Computed values

formula	symmetry	case	experiment	method	remark	result
GaLi₂	P6̄2m	-	GaLi2 (Cmcm): volume 15.83 Å³/atom (diffraction)	rSCAN	-	mean atomic volume 16 A^3/atom
ordered In₀.₅Ga₀.₅N	Cm	+2.4% (010) biaxial strain	-	PBEsol	-	mean atomic volume 14 A^3/atom
Pb2BiTaO6	P4/mmm	-	-	SCAN	doubtful: it includes the strain energy of another functional's geometry	formation enthalpy -1.6 eV per atom
Sr₂PH	P4/mmm	same cell size and shape as Sr₂AsH	-	PET-MAD-S 1.6 (machine-learned potential)	-	single-crystal elastic constant C44 14.24 GPa; Poisson's ratio (Voigt–Reuss–Hill average) 0.206; longitudinal sound speed in the polycrystalline material 4.530 km s⁻¹; polycrystalline transverse sound velocity 2.757 km s⁻¹; θD^el 305.1 K
Si₃C	R3m	at a pressure of 10 GPa	-	r2SCAN	-	density of states within about 0.2 eV of the Fermi energy 0.202 states/eV per atom; Fermi-surface average of vF 8.853 10⁵ m/s
tetragonal PdO	P42/mmc	-	highest zone-centre phonon 651 cm⁻¹ (single crystal, polarized Raman scattering)	PBEsol	doubtful; without LO-TO splitting	top zone-centre optical mode 603 cm^-1
SrGaAl2Si	P-3m1	+2% uniaxial strain along [1-100]	-	PET-MAD-S 1.6 (machine-learned potential)	-	mean atomic volume 23 A^3/atom
ordered InP₀.₅As₀.₅	R3m	-	-	PBE	-	K0 53 GPa
IrPtCoRu	P4mm	same cell size and shape as RuCoPtNi	-	PBEsol	-	calculated bandgap energy 0.0 eV
Ti₂HfSiO₈	Pmmm	-	-	B3LYP	-	calculated lowest direct band-gap energy E_dir 3.142 eV
Y2HfTiO7	Cm	+0.5% biaxial strain in the (100) plane	-	PBE	doubtful: the k-points may have missed a band edge, or a crossing of bands	effective mass of electrons 5.00 mₑ
PTeAsSe₂	-	isolated sheet	-	PBE	doubtful: the k-points may have missed a band edge, or a crossing of bands	IP 4.7 eV
ordered Hf₀.₄Zr₀.₄Ti₀.₂N	R3̄m	-	-	PET-OMat-S (machine-learned potential)	-	formation enthalpy -1.8 eV per atom
ZrTa2Si3	P-3m1	-	-	PBEsol	-	density ρ 8.532 g cm⁻³; nearest-neighbor distance averaged over all atoms 2.575 angstrom; cell parameter a 3.680 angstrom; cell parameter along the c axis 8.916 angstrom; average Si-site bond length (6 nearest neighbors) 2.594 angstrom
ordered PbZr₀.₅Ti₀.₅O₃	P4/mmm	-	-	SevenNet-l3i5 (machine-learned potential)	without LO-TO splitting	top zone-centre optical mode 720 cm^-1
ordered CdSnS₁.₅Te₀.₅	Pmmm	at a pressure of 4 GPa	-	MS2	-	density of states within about 0.2 eV of the Fermi energy 0.191 states/eV per atom